| Compound | Symmetry | System | Method | Remark | Calculated bandgap energy [eV] | observed |
|---|---|---|---|---|---|---|
| Bi₂SSeTe | - | two-dimensional structure | r2SCAN | - | 1.57 | - |
| TaNbP₂ | Imm2, No. 44 | (001) biaxial strain, ε = -0.8% | PBE | - | 0.00 | - |
| Sc₃Y₂N₅ | Immm, No. 71 | - | PBE | - | 0.00 | - |
| Pt8GeSi7 | Pm | - | LAK | - | 0.00 | - |
| GaScBN₃ | P3m1, No. 156 | same cell size and shape as GaAlBN₃ | r2SCAN | - | 2.84 | - |
| paraelectric LiNbO₃ | R3̄c, No. 167 | at a pressure of 4 GPa | HSE06@PBE | - | 4.61 | LiNbO3 (R3c) at ambient pressure: optical gap = 3.8 eV (optical absorption) |
| InGaN₂ | P4/mmm, No. 123 | - | LAK | - | 0.00 | In0.5Ga0.5N (alloy, wurtzite, P63mc): band gap = 1.75 eV (film, 295 K, optical absorption) |
| rutile MgF₂ | - | (001) biaxial strain, ε = +2% | HSE06@PBE | - | 8.97 | unstrained MgF2 (P42/mnm): band gap = 12.2 eV |
| Ba₂LaNbO₆ | Pmm2, No. 25 | - | r2SCAN | - | 2.92 | - |
| AuCuCd2Pb2 | F222 | +3% uniaxial strain along [001] | PBEsol | - | 0.00 | - |
| NaCl-type LiI | - | - | SCAN | - | 5.00 | band gap = 6.1 eV (NaCl structure) |
| Cd₂SSe | P3m1, No. 156 | +1.5% strain along [0001], no Poisson relaxation | LDA | - | 0.34 | - |
| chalcopyrite ZnGeAs₂ | - | (110) biaxial strain, ε = -1.5% | HSE06@PBE | - | 1.00 | unstrained ZnGeAs2 (I-42d): band gap = 1.15 eV |
| CdMgW2O8 | P2 | - | PBE0@PBE | - | 5.53 | - |
| CdSnF6 | R-3 | +4.5% biaxial strain in the (0001) plane | PBEsol+D3(BJ) | - | 3.68 | - |
| Ga3PAs2 | Imm2 | - | GW (G0W0 from PBEsol) | - | 1.36 | - |
| InBP₂ | P4̄m2, No. 115 | - | PBE+D4 | doubtful: the gap is so narrow that the bands may be crossed or inverted | 0.06 | - |
| Cu₃In₂AlO₆ | C2/m, No. 12 | (010) biaxial strain, ε = +1.5% | PBEsol | - | 0.60 | - |
| MgZnO2 | Pmn21 | - | LDA | - | 1.73 | Mg0.5Zn0.5O (alloy): band gap = 4.5 eV (film) |
| alpha-quartz SiO2 | P3221 | at 5 GPa | HSE06@PBE | - | 7.89 | SiO2 (quartz, P3121) at ambient pressure: band gap = 9.0 eV (approximate) |
| B₂NAs | P4̄m2, No. 115 | - | PBE | - | 0.00 | - |
| W₄S₅Se₃ | P3m1, No. 156 | (0001)-plane biaxial strain: -1.5%, cell clamped out of plane | PBE0@PBE | - | 1.83 | - |
| β-Si₃N₄ | P6₃/m, No. 176 | (101̄0) biaxial strain, ε = +1% | PBE0@PBE | - | 6.25 | unstrained Si3N4 (amorphous): band gap = 5.0 eV (approximate value) |
| t-HfO₂ | - | - | LDA | - | 4.49 | HfO2 (monoclinic, P21/c): band gap = 5.8 eV |